When ordered Mg<sub>0.5</sub>Hg<sub>0.5</sub>O [R-3m] is calculated with HSE, the HSE06 conduction-band complexity factor is 9.2, the effective mass m* of electrons along the axis of smallest mass from the HSE06 hybrid functional is 0.33 mₑ, the effective mass m* of electrons along the axis of largest mass from the HSE06 hybrid functional is 1.48 mₑ, the assured electron complexity factor (HSE06) is 9.2, the assured HSE06 electron DOS effective mass is 1.94 mₑ and the min[E<sub>CB2</sub>(k) − E<sub>CB1</sub>(k)] for k near the CBM (HSE06, up to 5 eV) is 3.38 eV.

When Cu<sub>i</sub> in Be<sub>2</sub>SnSiP<sub>4</sub> [I-4] is calculated with the study of a defect (r²SCAN, against HSE06's band edges), the mid-gap defect formation energy in the most favourable chemical-potential limit is 1.51 eV and the midgap interstitial formation energy E<sub>form</sub> relative to the elemental phase is 1.51 eV.

When the (100) surface plane of PdSbTe [P2<sub>1</sub>3] (slab: large) is calculated with BEEF-vdW, on RPBE's structures, the E<sub>ads</sub>(O) from BEEF-vdW is 1.23 eV, the adsorption energy ΔE<sub>ads</sub> of CO calculated with the BEEF-vdW functional is -0.30 eV and the ΔΔE_ads(O − CO) from DFT with BEEF-vdW is 1.53 eV.

We ran HSE on Cu2HgGeTe3S [Cm] and found that its calculated energy gap is 0.49 eV.

We ran r²SCAN on Ba<sub>4</sub>ZnO [Cmcm] and found that its calculated density is 3.89 g/cm³, its E<sub>compound</sub> − E<sub>competing</sub> phases is 48 meV atom⁻¹, its cohesive energy per atom is 3.03 eV per atom and its Fermi-level density of states is 0.57 per eV per atom.

When CaZn<sub>31</sub>O<sub>16</sub>Se<sub>16</sub> [C2] is calculated with r²SCANh, the magnetization M is 0.00 Bohr magnetons per atom.

When the (10-11) surface of Ti5Si3C [P63/mcm] is calculated with GGA-PBEsol, the work function is 3.70 eV.

We ran DD-r²SCANH with spin-orbit coupling on YAgTe2 [P-421m] and found that its calculated energy gap is 1.58 eV.

When the (332) surface plane of Dy<sub>3</sub>Se<sub>4</sub> [I-43d] is calculated with r²SCAN+rVV10, the E<sub>surf</sub> is 0.76 J/m2.

When corundum-type Mg<sub>4</sub>Ta<sub>2</sub>O<sub>9</sub> [P-3c1] is calculated with a hybrid's calculation of manganese's light (HSE06 ΔSCF on r²SCAN+U's structure, scaled to measurement), the emission energy E<sub>em</sub> of Mn²⁺ is 1.885 eV.

When the (110) surface plane of FePdSb<sub>6</sub> [Pn-3] (spin-unpolarized) is calculated with r²SCAN, the E<sub>surf</sub> is 0.91 J/m2.

When CuAgZn<sub>2</sub> [P4/mmm] is calculated with r²SCAN, the cell volume per atom is 14.0 Å³/atom.

When CeMnTeO<sub>6</sub> [P-31c] is calculated with r²SCAN+U, the shear modulus of elasticity is 55 GPa and the Young's modulus of elasticity is 147 GPa.

We ran r²SCAN+rVV10 on the (001) surface plane of Cs<sub>2</sub>Cd<sub>3</sub>Te<sub>4</sub> [Ibam] (remark: may be polar) and found that its E<sub>surf</sub> is 0.70 J/m2.

We ran r²SCAN on GaNbO4 [C2/m] and found that its formation energy from the elements is -2.57 eV per atom.

We ran r²SCAN on the (110) surface of Ag16Sn7WTe8S16 [Fmm2] (remark: perhaps lowered by a distortion) and found that its E<sub>surf</sub> is 0.38 J/m2.

When Th<sub>2</sub>Cu [I4/mcm] is calculated with r²SCAN, the incompressibility is 75 GPa.

When BiIn11W12O48 [Cmmm] is calculated with r²SCAN+U, the incompressibility is 210 GPa.

We ran QSGW on Ga<sub>4</sub>SnSb<sub>2</sub>Te [I-42m] and found that its smallest direct gap from quasiparticle self-consistent GW is 0.93 eV.

When Mg<sub>17</sub>AuAl<sub>11</sub> [Cm] is calculated with r²SCAN, the incompressibility is 57 GPa.

We ran r²SCAN on the (001) surface plane of Ruddlesden-Popper Sr<sub>3</sub>Fe<sub>2</sub>O<sub>6</sub> and found that its ΔE<sub>ads</sub>(NH<sub>3</sub>) at a metal/metalloid cation site is -0.58 eV.

When Mg2VN3 [Cmc21] is calculated with r²SCAN+rVV10, the incompressibility is 135 GPa.

We ran the study of a defect in HSE06 (with r²SCAN+rVV10's lattice and size correction) on a vanadium atom occupying a germanium lattice site in β-GeS<sub>2</sub> [P2<sub>1</sub>/c] and found that its donor level below the CBM (HSE06) is 2.99 eV, its acceptor transition level of the defect above the valence band maximum (HSE06) is 1.93 eV and its HSE06 trap depth of the deepest defect level, relative to the nearest band edge is 1.62 eV.

When CaLaN<sub>4</sub> [C2] is calculated with r²SCAN+rVV10, the incompressibility is 90 GPa.